DFT results

Task: estimate the HSE12 result for orthorhombic ZrCu2Ni2Ga (Imm2, #44) (-1% (001) biaxial strain).
Answer: density of states within about 0.2 eV of the Fermi level 0.424 states/eV per atom, energy relative to the unstrained cell 1.554 meV/atom and mean in-plane stress, positive in tension -2.054 GPa

Q: What does r2SCAN+D3(BJ)-ATM give for ZnS (P63mc) (+0.5% uniaxial strain along [1-100])?
A: The volume is 19 Å³ per atom.
Experiment gives unstrained ZnS (16-layer polytype, P63mc) a volume of 19.78 Å³/atom (diffraction).

Q: What does OFR2 give for zinc blende SiGe?
A: The volume is 21 Å³ per atom.

Task: estimate the GGA-PBEsol result for orthorhombic Hf3Ti3In2 (C222, #21).
Answer: volume 19 Å³ per atom

Task: estimate the PET-OMAD-S (machine-learned potential) result for Ga6PAs4Sb (Pmm2).
Answer: energy of formation -0.3 eV per atom

Q: What does rVV10 give for SnGe3O6 (R3) (at 0.5 GPa) (remark: without LO-TO splitting)?
A: The top optical phonon is 604 cm⁻¹.

Task: estimate the GGA-PBEsol result for Ti2AgAl3 (P3m1) (remark: without LO-TO splitting).
Answer: top optical phonon 329 cm⁻¹

Task: estimate the MACE-MPA-0 (machine-learned potential) result for rhombohedral KTlPb2Br6 (R3, #146).
Answer: bulk modulus 18 GPa

Task: estimate the r²SCAN result for triclinic Li2TaNb5O16 (P1, #1).
Answer: static permittivity 30

Q: What does PBEsol+D3(BJ) give for InSb3SSe5 (Cm) (remark: doubtful: it includes the strain energy of another functional's geometry)?
A: The energy of formation is -0.3 eV per atom.

Q: What does PET-MAD-S 1.6+D3(BJ) (machine-learned potential) give for Cs2BaH4 (I4/mmm)?
A: The shear modulus (Hill average) is 8.50 GPa, the Young's modulus (Hill average) is 20.94 GPa, the elastic constant C11 is 34.22 GPa, the elastic constant C12 is 1.24 GPa, the elastic constant C13 is 4.55 GPa and the elastic constant C33 is 27.89 GPa.

Task: estimate the PET-OMat-S (machine-learned potential) result for tetragonal RuCu2Al3 (P4/mmm, #123).
Answer: bulk modulus 139 GPa

Task: estimate the GGA-PBEsol result for rhombohedral In2Ga2As3Sb (R3m, #160).
Answer: lowest optical phonon at the zone centre (negative if imaginary) 35.49 cm⁻¹

Q: What does r²SCAN give for γ′-TiCo3 (-3.6% (111) biaxial strain) (remark: doubtful)?
A: The net moment is 0.7 μB per atom.

Q: What does r²SCAN give for trigonal CaRhPtO6 (P312, #149)?
A: The volume is 13 Å³ per atom.

Task: estimate the r²SCAN result for trigonal CaTlO6Br (P312, #149) (with the lattice vectors of CaTlO6I) (remark: without LO-TO splitting).
Answer: top optical phonon 613 cm⁻¹

Task: estimate the GGA-PBEsol result for BaLaSi2Ge2 (P-3m1).
Answer: bulk modulus 61 GPa

Task: estimate the HSE result for rhombohedral KInC2O6 (R-3, #148) (+0.8% (0001) biaxial strain).
Answer: theoretical band gap 5.3 eV

Q: What does AM05 give for MgCuP (F-43m)?
A: The mean electron mass is 0.09 electron masses.

Task: estimate the HSE result for hexagonal Ti3Rh2CoAl3 (P-62m, #189).
Answer: volume 14 Å³ per atom

Q: What does r2SCAN+D3(BJ) give for trigonal barium hydride nitride (P-3m1, #164)?
A: The volume is 22 Å³ per atom.
Experimentally, Ba2NH (R-3m) has a volume of 23.97 Å³/atom (293 K, diffraction).

Task: estimate the HSE result for Mg6Tl2N (Fm-3m).
Answer: density of states within about 0.2 eV of the Fermi level 0.383 states/eV per atom

Task: estimate the r²SCAN result for SiO2 (P6322) (remark: without LO-TO splitting).
Answer: top optical phonon 1269 cm⁻¹
In the lab, SiO2 (rutile (stishovite), P42/mnm) shows a highest zone-centre phonon of 967 cm⁻¹ (Raman scattering).

Q: What does r2SCAN+SOC give for triclinic Cd8S2Te3Se3 (P1, #1) (remark: doubtful: it includes the strain energy of another functional's geometry)?
A: The energy of mixing from Cd4SSe3 and Cd4STe3 in the Pmn21 structure is 5.919 meV/atom.

Task: estimate the r²SCAN result for hexagonal CrAl5 (P6322, #182).
Answer: density 3.615 g/cm³, mean distance to the nearest neighbour 2.689 Å, lattice constant a 4.776 Å, lattice constant c 8.691 Å and mean distance from the Cr site to its 12 nearest neighbours 2.721 Å

Task: estimate the AM05 result for tetragonal Al5P4As (I-4m2, #119) (remark: doubtful: it includes the strain energy of another functional's geometry).
Answer: energy of formation -0.5 eV per atom

Task: estimate the PET-MAD-S 1.6 (machine-learned potential) result for monoclinic Li2CdSiSe2STe (Cm, #8).
Answer: shear modulus (Hill average) 16.84 GPa, Young's modulus (Hill average) 43.85 GPa, highest zone-centre vibration of the computed cell 483.1 cm⁻¹, energy of mixing from Li2CdSiSe3Te and Li2CdSiS3Te in the Cm structure -2.542 meV/atom, Poisson's ratio (Hill average) 0.302 and longitudinal speed of sound in a polycrystal 3.846 km/s

Q: What does r2SCAN+rVV10 give for CoIn2 (P4/mmm) (remark: doubtful: it includes the strain energy of another functional's geometry)?
A: The energy of formation is 0.0 eV per atom.

Q: What does MACE-MPA-0 (machine-learned potential) give for rhombohedral Mg2ScTaO6 (R3, #146) (+0.75% (0001) biaxial strain)?
A: The volume is 11 Å³ per atom.

Q: What does BEEF-vdW give for tetragonal LiCuGa2Se4 (I-42m, #121) (+0.5% [100] uniaxial strain)?
A: The volume is 24 Å³ per atom.

Task: estimate the HSE result for tetragonal In5GaS8 (I-4, #82) (at a pressure of 6 GPa).
Answer: theoretical band gap 0.0 eV

Q: What does r2SCAN+SOC give for tetragonal In4AlPBi4 (I-4m2, #119)?
A: The density of states within about 0.2 eV of the Fermi level is 0.065 states/eV per atom.